DFT results

| compound | symmetry | case | method | remark | result | experimental value |
|---|---|---|---|---|---|---|
| YZrIrO6 | P21/c | spin polarization neglected | r²SCAN | - | formation energy -2.57 eV/atom | - |
| Ba3ScInN4 | P21/m | - | r²SCAN | - | volume 22.1 Å³ per atom | - |
| Ca3RuO5 | Pmma | - | r²SCAN | - | maximum atomic magnetic moment μ_max 1.14 Bohr magnetons; μ_0M_s 0.00 T; energy advantage of parallel spin alignment over the best alternative arrangement -24 meV per magnetic atom | - |
| Ti2C | P42/mnm | - | r²SCAN | - | volume 13.1 Å³ per atom | - |
| Cr3GeC | Cmcm | - | r²SCAN | - | bulk modulus B 140 GPa | - |
| Zr3Pt4Sb4 | Cm | - | HSE06 with spin-orbit coupling | - | offset of the lowest direct bandgap above the fundamental bandgap (HSE06 hybrid functional with spin–orbit interaction) 0.19 eV; Eg(HSE06) − Eg(HSE06+SOC) 0.07 eV | - |
| Nb4Si3 | I4/mcm | - | r²SCAN | - | calculated electronic band gap 0.00 eV | - |
| Fe15Pd | Pm-3m | - | r²SCAN | - | maximum atomic magnetic moment μ_max 2.88 Bohr magnetons; μ_0M_s 2.48 T; Fermi-level spin polarization magnitude 65 %; energy advantage of parallel spin alignment over the best alternative arrangement 166 meV per magnetic atom | - |
| WMo2N | C2/m | - | r²SCAN | - | density 12.49 g/cm3; cohesive energy 6.20 eV/atom; DOS(EF) 0.505 per eV per atom | - |
| Bi2Mg10Te7 | P21 | light: 520, lifetime: 1, gap: HSE06, bands: semilocal | HSE06, with r²SCAN's spin-orbit correction | - | calculated band gap Eg in the photovoltaic cell 1.69 eV | - |
| Co2TiIn | P63/mmc | - | r²SCAN | - | formation energy -0.16 eV/atom | - |
| CuTaWO6 | P-421m | - | r²SCANh | - | calculated electronic band gap 1.94 eV | - |
| Ga3S7 | Cm | - | r²SCAN+rVV10 | - | magnetic moment per atom 0.00 Bohr magnetons per atom | - |
| Ba(O2)3 | C2/c | - | r²SCAN | - | stabilization energy of the most stable spin configuration found, collinear or not, relative to the trial's own configuration 0.0 meV per magnetic atom; noncollinear stabilization energy with the crystal structure held fixed 0.0 meV per magnetic atom; stabilisation energy of non-collinear magnetic order with respect to the lowest-energy collinear order 0.0 meV per magnetic atom; noncoplanar stabilization energy relative to the most stable coplanar or collinear spin configuration 0.0 meV per magnetic atom; energy of the FM state above the lowest magnetic order (collinear or noncollinear) 0.0 meV per magnetic atom; magnetization allowing for noncollinear spins 0.41 T | - |
| Ti2VAl(221) slab | Cmcm | - | r²SCAN | - | vacuum work function 4.23 eV | - |
| Sr2PbSn | Amm2 | - | r²SCAN | - | bulk modulus B 33 GPa | - |
| berlinite-type BPO4 | - | - | HSE06 | - | volume 9.7 Å³ per atom | volume = 9.48 Å³/atom (diffraction) |
| FeN | P63mc | - | r²SCAN | - | maximum atomic magnetic moment μ_max 3.23 Bohr magnetons; μ_0M_s 0.00 T; energy advantage of parallel spin alignment over the best alternative arrangement -449.9 meV per magnetic atom | - |
| YMn2Co | P-1 | - | r²SCAN | - | volume 17.6 Å³ per atom | - |
| MnCoAs | F-43m | - | r²SCANh | - | density 6.67 g/cm3 | - |
| RbCdInBi2 | P2/m | - | r²SCAN+rVV10 | - | volume 36.1 Å³ per atom | - |
| TiBe | Pm-3m | - | PBEsol | - | magnetic moment per atom 0.00 Bohr magnetons per atom | - |
| Ti2Co6NiSi3 | P-3m1 | - | r²SCAN | - | density 7.23 g/cm3; decomposition energy ΔEd (compound minus competing phases) 41 meV per atom; cohesive energy 5.22 eV/atom; DOS(EF) 0.43 per eV per atom | - |
| CuHgPCl | C2/m | - | r²SCAN+rVV10 | - | density 6.04 g/cm3; cohesive energy 2.78 eV/atom | - |
| HfZnP | P3m1 | - | r²SCAN+rVV10 | - | formation energy -0.92 eV/atom | - |
| CaTe | P63/mmc | - | HSE06 | - | calculated smallest direct band-gap energy Eg,dir 2.89 eV | - |
| SrVO3 | R-3m | - | r²SCAN | - | rigidity modulus 81 GPa; elastic modulus 209 GPa | SrVO3 (Pm-3m): shear modulus = 90 GPa, Young's modulus = 224 GPa |
| (AsF3)(BF3) | P-1 | - | r²SCAN+rVV10 | - | formation energy -2.64 eV/atom | - |
| Cu3ScTi3O9 | P3 | - | r²SCAN | - | volume 11.7 Å³ per atom | - |
| Ca2V3O8 | C2/m | - | r²SCAN+U | the magnetic order is undecided | maximum atomic magnetic moment μ_max 0.81 Bohr magnetons; μ_0M_s 0.22 T; energy advantage of parallel spin alignment over the best alternative arrangement 0.0 meV per magnetic atom | - |
| Ca2TbCr3Te4 | P4mm | - | r²SCAN | 4f moments left out; the magnetic order is undecided | maximum atomic magnetic moment μ_max 4.11 Bohr magnetons; μ_0M_s 0.22 T; Fermi-level spin polarization magnitude 29 %; energy advantage of parallel spin alignment over the best alternative arrangement -309 meV per magnetic atom | - |
| NbCu2 | P6/mmm | - | r²SCAN | - | density 9.02 g/cm3; cohesive energy 4.76 eV/atom; DOS(EF) 0.254 per eV per atom | - |